DFT results

* hexagonal Nb5N6 (P63/mcm, No. 193), -2% (11-20) biaxial strain: r2SCAN lattice parameter a 5.149 Å, cell parameter along the c axis 10.20 Å, volumetric mass density 7.652 g/cc, mean NN distance 2.118 Å, d_min(Nb–first shell) 2.097 Å, d_max from Nb to its first coordination shell 2.197 Å; vs observed: unstrained Nb5N6 (P63/mcm): a = 5.193, c = 10.38 Å (diffraction)
* monoclinic AuSn2Sb2 (C2/c, No. 15): PET-OMat-S (machine-learned potential) volume 26.3 Å^3/atom
* trigonal ScInAl2As4 (P3m1, No. 156), +1.5% (0001) biaxial strain: PBEsol hole effective mass (harmonic mean over directions) 0.318 m0
* L12 NiAu3, +3% strain along [110], no Poisson relaxation: PBEsol (remark: doubtful) D(E) averaged from about 0.2 eV below to about 0.2 eV above E_F 0.666 states/eV per atom, average Fermi velocity 4.635 10⁵ m/s
* tetragonal Hg2ZnTe3 (I-4m2, No. 119): PET-MAD-S 1.6 (machine-learned potential) (remark: without LO-TO splitting) top zone-centre optical mode 172 cm⁻¹
* rutile germanium dioxide (P42/mnm, No. 136): GW (G0W0@PBE) calculated bandgap 3.06 eV; vs observed: band gap = 4.68 eV (rutile)
* monoclinic Sn5Si6 (C2/c, No. 15), at 6 GPa: PBEsol D(E) averaged from about 0.4 eV below to about 0.4 eV above E_F 0.443 states/eV per atom
* Nb2CN (P3m1), +3% biaxial strain in the (0001) plane, other dimensions held: PBEsol (remark: doubtful) average Fermi velocity 3.375 10⁵ m/s, elastic strain energy 28.18 meV/atom
* orthorhombic CdMgBr2I2 (Pmm2, No. 25): PBE+D3(BJ) (remark: without LO-TO splitting) top zone-centre optical mode 312 cm⁻¹
* VSiCSn (P3m1): rev-vdW-DF2 volumetric mass density 5.431 g/cc, mean NN distance 2.224 Å, lattice parameter a 3.163 Å, cell parameter along the c axis 22.20 Å, mean first-shell distance at the V site 2.550 Å
* monoclinic Al3PAs2 (Cm, No. 8): PET-OMat-S (machine-learned potential) isotropic shear modulus μ (Hill approximation) 41.41 GPa, E_VRH 104.1 GPa, maximum zone-centre phonon frequency ω_max of the modelled cell 404.1 cm⁻¹, energy relative to the Imm2 ordering 2.129 meV/atom, isotropic Poisson ratio (VRH) 0.258, empirical Vickers hardness estimate 6.253 GPa
* rhombohedral CrPd3 (R-3m, No. 166), keeping the CrNi3 lattice: r2SCAN calculated bandgap 0.00 eV
* trigonal MnZnO2 (P3m1, No. 156), -3% (0001) biaxial strain: PBE net magnetization 1.24 μ_B/atom
* montroydite (HgO) (Pnma): PBE+D3 m_e* 1.12 m0
* cubic strontium chromium rhenium oxide (Sr2CrReO6) (Fm-3m, No. 225), -0.5% (001) biaxial strain: PBE (remark: doubtful) volumetric mass density 6.984 g/cc, mean NN distance 2.120 Å, d_min(Sr–first shell) 2.769 Å, d_max from Sr to its first coordination shell 2.781 Å, ε_zz (z normal to the (001) plane) 0.385 %
* TiRuNiGa (P4mm): PET-OMat-S (machine-learned potential) volume 13.7 Å^3/atom
* monoclinic SnGeSSe (Pm, No. 6), shear strain of +2.25% between the [010] and [100] directions: rev-vdW-DF2 elastic strain energy 1.498 meV/atom, stress in shear 0.885 GPa
* tetragonal Mn2ZnAl (P4/mmm, No. 123): PBE net magnetization 1.26 μ_B/atom
* LiInO2 (P-6m2), at 4 GPa, started as P3m1: PBE0@PBE calculated bandgap 2.85 eV; vs observed: LiInO2 (tetragonal, I41/amd) at ambient pressure: band gap = 4.0 eV (powder, UV-vis diffuse reflectance)
* Ag2HN (R3m): PET-MAD-S 1.6 (machine-learned potential) ΔE_f 0.64 eV atom⁻¹
* cubic germanium monosulfide (Fm-3m, No. 225): PBE isotropic aggregate V_P 5.479 km s⁻¹, transverse wave speed c_T in a polycrystalline solid 3.384 km s⁻¹, elastic Debye temperature θ_D 408.2 K
* Ga4PN3 (P-43m): GFN1-xTB (tight binding) volume 15.2 Å^3/atom
* CoGe (Pnma): r2SCAN volumetric mass density 8.524 g/cc, mean NN distance 2.324 Å, lattice parameter a 5.351 Å, unit cell dimension b 3.145 Å, cell parameter along the c axis 6.093 Å, average distance from the Co site to its 10 nearest neighbors 2.562 Å; vs observed: CoGe (Ni3Sn4 type, C2/m): density = 8.24 g/cm³ (pycnometric)
* hexagonal cadmium sulfide: PBE volume 26.3 Å^3/atom; vs observed: volume = 25.12 Å³/atom (diffraction)